{"formula": "Al2B2N3Sb", "sg": "P3m1, #156", "case": "pressure: 10 GPa", "xc": "PBEsol", "cell volume per atom [Å³/atom]": 10}
{"formula": "thortveitite-type magnesium pyroarsenate", "case": "uniaxial [100] strain of -2%", "xc": "r2SCAN", "calculated bandgap [eV]": 4.2}
{"formula": "ZrNbTa2Si4", "sg": "Pmmm, #47", "xc": "LDA", "remark": "doubtful: it includes the strain energy of another functional's geometry", "ΔEf [eV per atom]": -0.4}
{"formula": "Al3BN4", "sg": "P-43m", "xc": "r²SCAN+D4", "VRH shear modulus G [GPa]": 159.0, "VRH-averaged elastic modulus E [GPa]": 389.3, "elastic tensor component C11 [GPa]": 368.8, "elastic tensor component C12 [GPa]": 168.8, "elastic tensor component C44 [GPa]": 216.9}
{"formula": "Y2FeAlO6", "sg": "Fm-3m, #225", "case": "pressure: 10 GPa", "xc": "PBE", "cell volume per atom [Å³/atom]": 10}
{"formula": "CuScW2O8", "sg": "P2, #3", "xc": "PBEsol", "remark": "doubtful", "hole effective mass (harmonic mean over directions) [mₑ]": 2.130}
{"formula": "BaSrTiZrO6", "sg": "F-43m", "case": "-1.6% biaxial strain in the (001) plane", "xc": "PBEsol", "cell volume per atom [Å³/atom]": 13}
{"formula": "cubic calcium titanium oxide", "sg": "Pm-3m, #221", "case": "pressure: 4 GPa", "experimental value": "CaTiO3 (Pnma) at ambient pressure: volume 11.18 Å³/atom (298 K, diffraction)", "xc": "rigid-ion Morse (force field)", "cell volume per atom [Å³/atom]": 11}
{"formula": "Pb6S3SeTe2", "sg": "C2/m, #12", "case": "(100)-plane biaxial strain: +0.5%", "xc": "PBE", "remark": "doubtful", "CBM effective mass [mₑ]": 0.15}
{"formula": "In2AlSb3", "sg": "P3m1", "case": "-1% uniaxial strain along [11-20]", "xc": "LDA", "cell volume per atom [Å³/atom]": 31}
{"formula": "Be3Mn5Co4O16", "sg": "C2", "xc": "r2SCAN", "maximum site-projected spin moment [μB]": 4.420}
{"formula": "ordered Mg0.5Zn0.5O", "sg": "P3m1, #156", "case": "(0001)-plane biaxial strain: +2%", "xc": "r2SCAN", "cell volume per atom [Å³/atom]": 12}